DFT results

According to HSE06, Hf2ZrVN4 in P4mm (remark: not the ground state) has a computed band gap E$_{g}$ of 0.00 eV.
At the HSE06 level, Ba2N in P4/nmm shows a computed band gap E$_{g}$ of 0.00 eV. In the lab, Ba2N (R-3m) shows a band gap of 0 eV (metallic, no gap).
At the HLE16 level, ScRbS$_{2}$ in P$\bar{3}$m1 shows a computed band gap E$_{g}$ of 2.10 eV.
At the r2SCAN level, ordered CuIn$_{0.5}$Ga$_{0.5}$SeO in Fmm2 shows a computed band gap E$_{g}$ of 0.00 eV.
According to HSE06, ordered Mg$_{0.5}$Hg$_{0.25}$Zn$_{0.25}$Te in Pmm2 (lattice fixed to that of Cd$_{2}$HgZnTe$_{4}$) has a computed band gap E$_{g}$ of 1.72 eV.
At the HSE06 level, ZnRh$_{2}$Ta in Pmmm shows a computed band gap E$_{g}$ of 0.00 eV.
According to HSE03, MgMnNi4Au2N2 in I4/mmm (-3% biaxial strain in the (100) plane) (remark: not the ground state) has a computed band gap E$_{g}$ of 0.00 eV.
According to HSE06, VNb4N5 in P-6m2 has a computed band gap E$_{g}$ of 0.00 eV.